Computed values

- NiAs2 (C2/c): HSE06 (remark: doubtful: the k-points may have missed a band edge, or a crossing of bands) computed band gap 1.21 eV [expt.: NiAs2 (β, rammelsbergite, marcasite type, Pnnm): band gap 0.05 eV (ceramic, approximate thermal gap from 400-500 K data, sintered sample, resistivity versus temperature)]
- Al4Se3S (P3m1): HSE06 computed band gap 1.89 eV
- indium scandium nitride InScN$_{2}$ (P3m1, no. 156): PBEsol mass density 5.330 g/cc, mean NN distance 2.108 Å, lattice parameter a 3.561 Å, cell parameter along the c axis 10.65 Å, average nearest-neighbor distance at the 4-coordinate Sc site 2.096 Å
- intermetallic TaNbW$_{2}$ (P2/m, no. 10), ε_[100] = -3%, uniaxial: PBEsol atomic volume 16.3 Å3/atom
- gallium telluride Ga$_{2}$Te$_{5}$ (I4/m, no. 87): RPBE c$_{33}$ 49.26 GPa, c$_{44}$ 15.40 GPa, Poisson's ratio (Hill) 0.140, longitudinal sound velocity v$_{l}$ (polycrystalline) 2.626 km/s, shear sound speed (polycrystalline) 1.699 km/s, Debye temperature Θ$_{D}$ from the average sound velocity 165.2 K
- manganese cadmium telluride MnCdTe$_{2}$ (R3m, no. 160), spin polarisation off: PBEsol lattice parameter a 4.238 Å, cell parameter along the c axis 21.21 Å, mass density 6.381 g/cc, mean NN distance 2.545 Å
- scandium aluminum oxide ScAlO$_{3}$ (R32, no. 155): r2SCAN average electron effective mass 1.94 m_0
- Sn$_{4}$S$_{7}$Te (R3m, no. 160): HSE06@PBE computed band gap 0.83 eV
- α-Ti: PBE ρ$_{0λ}$ within the basal plane 12.77 10⁻¹⁶ Ω m², c-axis resistivity–mean free path product 10.16 10⁻¹⁶ Ω m²
- NbW2MoSe8 (Imm2), at 4.5 GPa: PBE+D3(BJ) maximum first-shell Nb–neighbour separation r$_{max}$ 2.547 Å, volumetric change -6.562 %
- vanadium cobalt nickel silicide VCoNiSi$_{3}$ (R3m, no. 160), [0001] axis strained by +3.6%, remaining dimensions unchanged: PBEsol electronic density of states near the Fermi level (within about 0.4 eV) 0.540 states/eV per atom, elastic strain energy 16.18 meV per atom, uniaxial stress σ (positive in tension) 10.60 GPa
- PtZrSSe$_{3}$, two-dimensional (2D) nanosheet, biaxial strain ε$_{∥}$ = -1.5%: PBE (remark: doubtful) electron affinity 4.79 eV
- HfTi$_{4}$C$_{2}$N$_{3}$ (Imm2, no. 44), -2% equibiaxial strain in (001): PBE electronic density of states near the Fermi level (within about 0.2 eV) 0.322 states/eV per atom, elastic strain energy 15.85 meV per atom, average in-plane normal stress (+ tensile, − compressive) -12.47 GPa
- barium chromium oxide Ba$_{3}$CrO$_{5}$ (I4/mcm, no. 140): PBE+U atomic volume 17.8 Å3/atom
- spinel Zr$_{3}$N$_{4}$: PET-OMat-S (machine-learned potential) E$_{form}$ -1.60 eV atom⁻¹
- barium zirconium titanium oxide Ba$_{2}$ZrTiO$_{6}$ (Amm2, no. 38), +3% biaxial (001) strain at constant perpendicular cell length: PET-OMAD-S (machine-learned potential) elastic strain energy 24.57 meV per atom, average in-plane normal stress (+ tensile, − compressive) 8.799 GPa
- intermetallic Fe$_{5}$Co$_{4}$Ni (P4/mmm, no. 123): r2SCAN electronic density of states near the Fermi level (within about 0.2 eV) 0.607 states/eV per atom, spin polarization near E$_{F}$ -55.72 %, maximum atom-resolved spin moment 3.129 μB
- magnesium tin oxide MgSn$_{5}$O$_{6}$ (P3m1, no. 156): MACE-MPA-0 (machine-learned potential) (remark: doubtful: it relaxed to a cell whose proportions differ from the given one's by over 8%) E$_{form}$ -1.38 eV atom⁻¹
- zirconium titanium oxide ZrTiO$_{4}$ (I-4m2, no. 119): PBEsol atomic volume 12.7 Å3/atom
- intermetallic TlGaBi$_{2}$ (P4/mmm, no. 123): LDA electronic density of states near the Fermi level (within about 0.2 eV) 0.438 states/eV per atom
- Al$_{6}$PAs$_{3}$Sb$_{2}$ (P3m1, no. 156), +1.6% equibiaxial strain in (10-10): PBE elastic strain energy 5.021 meV per atom, average in-plane normal stress (+ tensile, − compressive) 1.989 GPa
- TiTaNbCo9 (P4mm), +2% biaxial strain in the (001) plane: PBE lattice parameter a 3.687 Å, cell parameter along the c axis 10.61 Å, mass density 9.808 g/cc, mean NN distance 2.544 Å, shortest Co nearest-neighbour distance 2.526 Å, maximum first-shell Co–neighbour separation r$_{max}$ 2.607 Å
- Lu2Si2O7 (P21/m): HSE06 computed E$_{g}$^dir 6.996 eV [expt.: Lu2Si2O7 (C2/m): optical gap 7.15 eV (10 K, exciton peak in synchrotron VUV luminescence excitation)]
- Pb$_{3}$GeSn$_{2}$ (P3m1, no. 156): PET-MAD-S 1.6 (machine-learned potential) minimum optical phonon frequency ω$_{min}$ at the Γ point (imaginary modes negative) 22.33 cm-1
- SnGe$_{2}$O$_{6}$ (C222, no. 21): MACE-MPA-0 (machine-learned potential) minimum optical phonon frequency ω$_{min}$ at the Γ point (imaginary modes negative) -99.36 cm-1
- In2Al3Sb5 (R3m): r2SCAN+D3(BJ) atomic volume 31.2 Å3/atom
- intermetallic MnCo$_{3}$ (P6$_{3}$/mmc, no. 194): PBEsol (remark: doubtful: the run may have ended in a false, metastable or unconverged electronic or spin state) atomic volume 10.0 Å3/atom
- intermetallic PdAu (Pm-3m, no. 221), constrained to the PdCu lattice: PBE electronic density of states near the Fermi level (within about 0.2 eV) 0.548 states/eV per atom
- spinel CdAl$_{2}$O$_{4}$: PBEsol computed E$_{g}$^dir 2.740 eV
- indium gallium aluminum oxide In$_{2}$GaAlO$_{6}$ (R3, no. 146), ε_[11-20] = +3%, uniaxial: HSE06@PBE computed band gap 3.60 eV
- O1-NiO$_{2}$ (P-3m1, no. 164), -1.5% equibiaxial strain in (0001): r2SCAN+rVV10 elastic strain energy 6.593 meV per atom, average in-plane normal stress (+ tensile, − compressive) -7.431 GPa
- InGa7Se8 (P3m1): r2SCAN+D3(BJ) E$_{form}$ -0.67 eV atom⁻¹